HSE06 predicts that β-strontium cyanamide [R-3m, #166] has a magnetic moment per atom of 0.00 μ_B/atom.
HSEsol gives cubic cesium hexachlorotitanate [Fm-3m, #225] a magnetic moment per atom of 0.00 μ_B/atom.
PBEsol, harmonic gives monoclinic strontium perchlorate [C2/m, #12] a PBEsol frequency of the lowest zone-center optical mode (imaginary given as negative) of 33 cm^-1, an ω_max(Γ) (PBEsol, no NAC) of 1141 cm^-1, a PBEsol-calculated frequency of the lowest-lying cell-doubling phonon (negative for an unstable mode) of -12 cm^-1, a largest imaginary phonon frequency from PBEsol (shown as negative, 0 if none) of -12 cm^-1 and an upper edge of the PBEsol phonon spectrum of 1235 cm^-1.
r2SCAN+rVV10 gives tetragonal NaCuS [P4/nmm, #129] an E_form of -0.76 eV per atom.
a learned potential, on a structure that the potential relaxed and DFT didn't predicts that ErPdB4 [Pbam] has an equilibrium volume V_0 from ML force field relaxation only (no DFT relaxation) of 10.22 A^3/atom, a MLFF formation energy E_form of the MLFF-optimised structure without DFT re-optimisation of -0.489 eV per atom and a MLP-predicted formation energy with respect to competing phases for a structure relaxed by the MLP only, without DFT of 78 meV per atom.
When Tl2TeCl6 (Fm-3m) is measured, the volume is 28.68 Å³/atom (diffraction). r2SCAN+rVV10 predicts that cubic Tl2TeCl6 [Fm-3m, #225] has an average volume per atom of 27.8 A^3/atom.
r²SCAN gives orthorhombic Cs2CuO2 [Ibam, #72] a theoretical VBM–CBM gap of 0.58 eV.
r2SCAN+rVV10 predicts that cubic Ag3NbS4 [P-43m, #215] has a calculated density of 4.21 g/cm^3, a ΔE vs. competing phases of 41 meV per atom and an atomisation energy per atom of 4.08 eV per atom.
GGA-PBE gives rhombohedral Cs4SrSb2 [R-3m, #166] an E_form of -0.39 eV per atom.
r²SCAN predicts that rhombohedral TlPb3PrTe5 [R3m, #160] has a calculated density of 7.29 g/cm^3.
the RPA on the volume (on PBEsol's orbitals) gives Cs5I4Cl [P4/mmm] an equilibrium volume V_0 within the random phase approximation (RPA) of 44.34 A^3/atom.
PBE0 predicts that rhombohedral KPbF3 [R3c, #161] has an E_form of -2.58 eV per atom.